First-principles data

According to r²SCAN+rVV10//rev-vdW-DF2, solid Zn2(C10H24N3O)2(Me)2 (C10H24N3O has SMILES CN(C)CC([O-])(CN(C)C)CN(C)C) (molecular crystal, space group P21/c, 2 formula units per primitive cell) (remark: the same calculation in rev-vdW-DF2 missed its lab check on differences between like compounds; melting and decomposition are ignored) has a log₁₀(P_sat/Pa) at 25 °C of -10.5, a log₁₀(P_sat/Pa) at 125 °C of -3.0, a log₁₀(P_sat/Pa) at 175 °C of -0.5, a log₁₀(P_sat/Pa) at 225 °C of 1.5 and a temperature at which the vapour pressure of the solid reaches 1 Torr of 518 K.
According to r²SCAN ΔSCF on HSE06 geometries, a Ge atom (bonded to 1 O at 1.79 Å and 3 Ge at 2.45 to 2.46 Å; 0.9 Å into the Ge from the interface) in a stack of GeO2 on Ge(110) (remark: atoms' shifts narrowly missed their lab check; one small model of the interface) has a ΔE_B(Ge 2p) referenced to the average line position inside the germanium of 0.41 eV.
According to optB88-vdW//rev-vdW-DF2, the reaction Al(CH3)Cl2* → AlCl2* + CH3* on Al/Co-terminated CoAl(110) (remark: the same calculation in rev-vdW-DF2 missed its lab check) has a forward barrier E_a,fwd, referenced to the adsorbed reactant of 0.60 eV and a transition-state energy relative to the gas-phase reactant of -1.17 eV.
At the LAK on r²SCAN geometries level, Sb-doped β-Ga2O3 (C2/m, 8.33% of Ga sites substituted, 3.2×10²¹ cm⁻³) (periodic array of neutral dopants, site beside 6 O, at the undoped r2SCAN lattice, site symmetry m, no spin-orbit coupling) (remark: not checked against measurements) shows a mean energy of the Sb p level in the conduction band (above the valence band edge) of 6.96 eV, a bottom of the Sb p level in the conduction band (above the valence band edge) of 5.79 eV, a top of the Sb p level in the conduction band (above the valence band edge) of 8.42 eV, a filling of the Sb p level in the conduction band of 0.0 % and a share on Sb of the Sb p level in the conduction band of 32 %.
At the PBEsol at r²SCAN's lattice level, Ge on Si's site next to interstitial Cl in diamond cubic Si (Fd-3m) (charge +1, C1 symmetry) (remark: may depend on the cell's size and k-points) shows an average Cl–Si bond length over 2 bonds to the defect Cl of 2.167 Å.
According to DFT-r2SCAN, an O atom (bonded to 1 In, 1 Ga and 2 Zn; 2.93 Å from the defect) at interstitial H (charge -1; as a hydroxyl; nearest metals Ga at 2.4 Å, Zn at 2.5 Å, In at 3.1 Å, Ga at 3.4 Å and Zn at 3.6 Å) in a-InGaZnO4 at a low density of 5.53 g/cm³ (remark: not checked against measurements; a learned potential made the glass; metals trap two of the electrons, and in HSE06 such forms are almost never as stable as charge +1; includes a lasting rearrangement of the glass; without the cell's charged background, about 0.2 eV higher per unit of positive charge; with the core hole its sign may differ) has an O 1s BE shift (initial state only) vs. mean O BE of the defect-free film of -0.26 eV and an O 1s binding energy shift without final-state effects, relative to the same atom in the absence of the defect of 0.11 eV.
According to r²SCAN molecular dynamics, one impact of a neutral 25 eV Ar atom on initially bare Cu(111), after adding 9.1 Cl per nm² (incident along the normal, on a line that passes 0.30 Å from Cu 0.5 Å below the top and 1.30 Å from Cu 2.5 Å below the top, slab at 0 K, depths below the host's highest atom, negative above it) (remark: one trajectory, not a mean) has an instantaneous depth of the bombarding particle 1.2 fs into the trajectory of -3.74 Å, an instantaneous depth of the bombarding particle 7.1 fs into the trajectory of -3.09 Å, an instantaneous depth of the bombarding particle 13 fs into the trajectory of -2.44 Å, an instantaneous depth of the bombarding particle 19 fs into the trajectory of -1.79 Å, an instantaneous depth of the bombarding particle 25.1 fs into the trajectory of -1.15 Å and an instantaneous depth of the bombarding particle 30.8 fs into the trajectory of -0.73 Å.
According to DFT-r2SCAN, an O vacancy with added N near the interface of amorphous Al2O3 on amorphous InGaZnO4 (0.4 Å into the amorphous Al2O3 from interface 2) (remark: one site in one model; includes a wider rearrangement of the stack; an unsure charge correction; a lower structure may be missing; not checked against measurements) has a DFT reaction energy of passivation against N2 molecules, E_F at mid-gap in amorphous InGaZnO4 (negative values exothermic) of 2.25 eV and a DFT reaction energy of NH3 passivation with 3/2 H2 by-product, E_F at mid-gap in amorphous InGaZnO4 (negative values exothermic) of 3.24 eV.
At the ωB97X-D3(BJ) level, gaseous CHClBr (name: bromochloromethyl radical) shows a r(C-H) of 1.080 Å, a r(C-Cl) of 1.688 Å, a r(C-Br) of 1.848 Å, a θ_Br-C-Cl of 119 °, a θ_Br-C-H of 118 ° and a θ_Cl-C-H of 118 °.
At the DFT-HSE06 level, Cu incorporated on the Zn sublattice neighboring a missing Zn atom in zinc(II) oxide (ZnO) (charge -1, spin 1, about Cs symmetry, nucleus: O with 1 Cu at 1.93 Å and 3 Zn at 1.96 to 2.00 Å, 1.93 Å from the atom with the most spin) shows a local p-channel spin population (PAW-sphere projection) of 0.075 electrons.
At the PBE0-D3(BJ)/SMD//B3LYP-D4 with no outer waters level, the aqueous-phase conversion of [Fe(H2O)6]³⁺ to [Fe(C3H5NO2S)(H2O)3]⁺ by uptake of C3H5NO2S²⁻ and loss of 3 H2O (ligand, in any protonation state: L-cysteinate) (remark: the same calculation in ωB97M-V/SMD missed its lab check; the method's mean absolute error on like measurements is 8.8 log units; a ligand is largely a radical, so the oxidation state is only formal) shows a decadic logarithm of the complexation constant at 25 °C of 48.4.
At the ωB97M-V//ωB97X-D3(BJ) level, gaseous SF (name: sulfur monofluoride) shows a change in cation energy upon geometry optimization from the neutral structure of -0.16 eV and an energy change of the anion on relaxation from the neutral geometry of -0.18 eV.
According to ωB97M(2)//PBE0-D3(BJ), the gas-phase reaction PH2(SH) → PH2 + SH (remark: not checked against measurements) has a bond dissociation enthalpy, ΔH_298 of 279.8 kJ mol⁻¹.
At the DFT-r2SCAN level, cubic tantalum metal (Ta) (Im-3m) shows an average volume per atom of 18 A^3/atom. Experimentally, it has a volume of 18.01 Å³/atom (diffraction).
At the transition-state theory on rev-vdW-DF2//r²SCAN+rVV10 level, tricarbonyl(trimethylenemethane)ruthenium adsorbed on a full inhibitor layer of bis(dimethylamino)dimethylsilane (bound by SiMe2(NMe2)2 + H* → SiC4H12N* + C2H7N; 1.9 per nm²), less one molecule per cell, on disordered RuO2 on Ru(0001) with an OH density of 3.8 nm⁻² (ruthenium native-oxide model) (1.57 nm² cell, gas at 10 Pa) (remark: not checked against measurements; its electronic state is in doubt; one patch of a glass that a learned potential made; with estimated vibrations) shows a log₁₀ of the equilibrium fractional surface coverage of the undissociated molecule at 250 °C, reactions excluded of -7.9.
At the harmonic transition-state theory on RPBE//rev-vdW-DF2 level, the reaction MoCpN(CO)* → MoCp(CO)* + N* on Mo(110) (remark: close to its periodic image, so may depend on the cell's size) shows a lg(k_rev/s⁻¹) at 300 °C, site-normalised, unit coverages of 13.1.
According to scalar-relativistic r²SCAN, a two-atom system of uncharged H and Hg in free space (lowest electronic state found) has an energy gap between the two lowest electronic configurations found at 0.3 Å of 0.31 eV, an energy gap between the two lowest electronic configurations found at 0.35 Å of 0.39 eV, an energy gap between the two lowest electronic configurations found at 0.4 Å of 0.46 eV, an energy gap between the two lowest electronic configurations found at 0.45 Å of 0.49 eV, an energy gap between the two lowest electronic configurations found at 0.5 Å of 0.52 eV and an energy gap between the two lowest electronic configurations found at 0.6 Å of 0.58 eV.
According to binary-encounter-Bethe (BEB) theory on Hartree-Fock orbitals with an ωB97M-V threshold, gaseous LuH2 (name: lutetium dihydride) (remark: not checked against measurements; Hartree-Fock's electronic state may differ from DFT's) has a total electron-impact ionization cross section at 8 eV of 0.367 Å², a total electron-impact ionization cross section at 10 eV of 0.808 Å², a total electron-impact ionization cross section at 12 eV of 1.52 Å², a total electron-impact ionization cross section at 15 eV of 2.70 Å², a total electron-impact ionization cross section at 20 eV of 4.06 Å² and a total electron-impact ionization cross section at 30 eV of 5.38 Å².
At the r²SCAN ΔSCF on r²SCAN+rVV10 geometries level, a surface O atom (bonded to 3 Al, and to Nb of the adsorbate; 0.1 Å below the adsorbate-free surface's top heavy atom; O-Al 1.81 to 1.99 Å, O-adsorbate Nb 2.23 Å) beside reacted NbCl5 (split into Cl4Nb (on Al and O) and Cl (on Al)) on bare α-Al2O3(0001) (coverage 0.73 per nm²) (remark: its lab check passed, but had no case like this; other products may be lower) shows an E_B(O 1s) (adsorbate-free surface E_vac = 0, calibrated to one experimental line) of 536.21 eV, an O 1s chemical shift referenced to the substrate's own O 1s line of 0.88 eV, an initial-state term of ΔE_B(O 1s) relative to the substrate line of 1.12 eV and a final-state relaxation term in BE(O 1s) − BE(substrate O 1s) of -0.24 eV.
At the PBEsol at r²SCAN's lattice level, P on Si's site next to interstitial O in β-Si3N4 (P63/m) (charge -1, Cs symmetry, local vibrational mode: the 2nd highest of 2 found about its light atoms, mostly of atoms other than the defect's P and O, in a phonon gap) (remark: its lab check passed, but had no case like this) shows a harmonic frequency ω of 795 cm-1.
According to RPBE on r²SCAN+rVV10 geometries, one antimony atom on an unsupported 1H-WS2 monolayer with two neighbouring sulfur vacancies on the upper side (remark: the same calculation in r2SCAN+rVV10 missed its lab check) has a binding energy at the global-minimum site with respect to the free atom, positive if bound of 2.21 eV, a saddle-point energy for passing through, measured from the free-atom limit of 4.62 eV, an energy at the most stable site relative to an adatom on the pristine sheet of -2.30 eV and an energy relative to an adatom on the pristine sheet at the transition state for passing through of 4.53 eV.
According to r²SCAN + SOC, orthorhombic yttrium tungsten boride Y3WB7 (Cmcm) (r2SCAN structure, axes a < c < b) has a ρ₀λ product along a (constant mean free path approximation) of 53.5 ×10⁻¹⁶ Ω m², a product of bulk resistivity and electron mean free path for current along b, with constant mean free path of 86.6 ×10⁻¹⁶ Ω m², a product of bulk resistivity and electron mean free path for current along c, with constant mean free path of 86.5 ×10⁻¹⁶ Ω m² and a resistivity scaling figure of merit ρλ (constant-λ approximation, from orientation-averaged σ) of 71.8 ×10⁻¹⁶ Ω m².
At the r²SCAN-D4//ωB97X-D3(BJ) level, the gas-phase dissociative electron attachment e⁻ + GeH3(tBu) → GeH3 + tBu⁻ (remark: not checked against measurements) shows a thermodynamic threshold energy at 0 K of 2.86 eV.
At the rev-vdW-DF2//r²SCAN+rVV10 level, B2H6 adsorbed on a-SiO2 slab with 4.1 surface OH per nm² (1.45 nm² cell) (remark: not checked against measurements; one patch of a glass that a learned potential made; the slab has a lower form) shows an adsorption energy for molecular (undissociated) adsorption, negative if favourable of -0.39 eV.